{"formula": "Na2LiTl3Cu2In2S10", "sg": "C2", "xc": "r2SCAN meta-GGA", "magnetic moment [μB per atom]": 0.00}
{"formula": "Pt2Ni3Co", "sg": "P2/m", "xc": "r2SCAN meta-GGA", "volume [Å³ per atom]": 12.4}
{"formula": "Al11Ti5", "sg": "C2/m", "xc": "r2SCAN meta-GGA", "volume [Å³ per atom]": 15.7}
{"formula": "Sn7PbSr8NaK7HCl38F", "sg": "P1", "xc": "r2SCAN+rVV10", "density [g/cm³]": 3.37, "cohesive energy [eV/atom]": 3.74}
{"formula": "LaYSi2B2O10", "sg": "Pc", "case": "ion: Cu, by: interstitial, directions: 1", "xc": "HSE06 (on a learned potential's structures, which DFT didn't relax again where its forces were small, with any size correction from that potential's own relaxations, and in HSE06's lattice)", "migration barrier for interstitial Cu along the easiest path, by HSE06 [eV]": 3.19}
{"formula": "Al2SbAs", "sg": "I-42d", "xc": "HSE06+D3", "magnetic moment [μB per atom]": 0.00}
{"formula": "BaB4O7", "sg": "Pnma", "xc": "r2SCAN meta-GGA", "magnetic moment [μB per atom]": 0.00}
{"formula": "Ca4SiTe2", "sg": "I-42d", "xc": "r2SCAN+rVV10", "magnetic moment [μB per atom]": 0.00}
{"formula": "RhAcO3", "sg": "Pnma", "xc": "HSE06 hybrid DFT", "calculated least direct gap [eV]": 1.95, "calculated band gap with spin-orbit coupling [eV]": 1.92}
{"formula": "SnAlNaP2", "sg": "Pnma", "xc": "r2SCAN+rVV10", "bulk modulus [GPa]": 48}
{"formula": "CdPd3", "sg": "P63/mmc", "xc": "r2SCAN meta-GGA", "density [g/cm³]": 11.26, "energy above competing phases [meV/atom]": 19, "cohesive energy [eV/atom]": 3.62, "states at Fermi level [per eV per atom]": 1.06}
{"formula": "Bi2Al6Co8Na", "sg": "P4/mmm", "xc": "r2SCAN meta-GGA", "magnetic moment [μB per atom]": 0.00}
{"formula": "Sr2PtZn", "sg": "P63/mmc", "xc": "r2SCAN+rVV10", "density [g/cm³]": 5.57, "energy above competing phases [meV/atom]": -19, "cohesive energy [eV/atom]": 3.53, "states at Fermi level [per eV per atom]": 0.54}
{"formula": "EuCu11SiO16P3", "sg": "Cm", "xc": "HSE06 hybrid DFT", "calculated least direct gap [eV]": 1.18}
{"formula": "K5Li3BaMgNi2As4S4", "sg": "P-1", "xc": "r2SCAN meta-GGA", "magnetic moment [μB per atom]": 0.00}
{"formula": "Hf2MgSrO6", "sg": "P42/nmc", "xc": "r2SCAN meta-GGA", "bulk modulus [GPa]": 182}
{"formula": "Cu3La3Sb4", "sg": "I-43d", "xc": "HSE06 hybrid DFT", "calculated least direct gap [eV]": 0.55, "calculated band gap with spin-orbit coupling [eV]": 0.39}
{"formula": "ordered Ti3In0.5Ga0.5", "sg": "Pm-3", "case": "(110) face", "xc": "DFT (PBEsol)", "surface energy [J/m²]": 2.14}
{"formula": "K2Sc6Te9", "sg": "P63/mcm", "xc": "r2SCAN+rVV10", "formation energy [eV per atom]": -1.44}
{"formula": "ordered Mg0.25Hg0.5Zn0.25Se", "sg": "I-42m", "xc": "r2SCAN+rVV10", "formation energy [eV per atom]": -0.67}
{"formula": "In4Zr5", "sg": "I4/mmm", "xc": "r2SCAN meta-GGA", "bulk modulus [GPa]": 98}
{"formula": "D03 W3Ta", "case": "(211) face", "xc": "r2SCAN meta-GGA", "work function [eV]": 4.18}
{"formula": "Sn3In8Zn4MoSb15Te", "sg": "Pm", "case": "(10-1) face", "xc": "r2SCAN+rVV10", "surface energy [J/m²]": 0.61}
{"formula": "ammonium squarate", "sg": "C2/m", "xc": "r2SCAN+rVV10", "volume [Å³ per atom]": 9.0, "lab value": "volume = 9.35 Å³/atom (diffraction)"}